Computed values

We ran DFT (PBEsol) on an isolated sheet of HfSn3Se8 (in-plane strain: -1%, biaxial) and found that its strain energy is 2.165 meV per atom and its average in-plane stress (tensile positive) is -0.810 N/m.

When MgTiO3 (R-3) is measured, the volume is 10.25 Å³/atom (diffraction). We ran MACE-MPA-0 (machine-learned potential) on rhombohedral magnesium titanate [R-3c] and found that its atomic volume is 10.5 Å3/atom.

When monoclinic ordered Sn0.5Si0.5O2 [P2_1] is calculated with MACE-MPA-0 (machine-learned potential) (remark: without LO-TO splitting), the maximum zone-center phonon frequency (no LO-TO splitting) is 1034 1/cm.

When trigonal HfMoSeTe3 [P3m1] (lattice parameters set to TiMoSeTe3 values) is calculated with DFT (PBEsol), the N(E) within ~0.2 eV of E_F is 0.362 states/eV per atom.

We ran DFT (PBE) on tetragonal RuCuAl4 [P4/mmm] and found that its N(E) within ~0.2 eV of E_F is 0.348 states/eV per atom.

When Al4PAs3 [R3m] is calculated with r2SCAN meta-GGA, the electron band mass is 0.33 mₑ.

When cubic LiMg2Pt [Fm-3m] is calculated with DFT-LDA, the theoretical band gap is 0.00 eV.

When Zr5CrN6 [Pmmm] is calculated with revPBE, the magnetic moment is 0.22 μ_B/atom.

We ran r2SCAN meta-GGA on rhombohedral ordered Cd0.75Zn0.25Se0.25Te0.75 [R3m] (pressurized to 0.5 GPa) and found that its lattice parameter a is 4.463 Å, its lattice parameter c is 43.94 Å, its mass per unit volume is 5.681 g/cm^3, its average nearest-neighbour interatomic distance is 2.692 Å, its minimum first-shell distance around Te is 2.638 Å and its d_max from Te to its first coordination shell is 2.832 Å.

We ran DFT (PBEsol) on an isolated sheet of HfSSe and found that its EA is 5.03 eV.

We ran PET-OMat-S (machine-learned potential) on orthorhombic ordered Si0.25Ge0.75 [Cmcm] and found that its atomic volume is 22.9 Å3/atom.

We ran DFT-LDA on 1T-PtSe2 [P-3m1] (-1% biaxial strain in the (0001) plane) and found that its N(E) within ~0.2 eV of E_F is 0.267 states/eV per atom.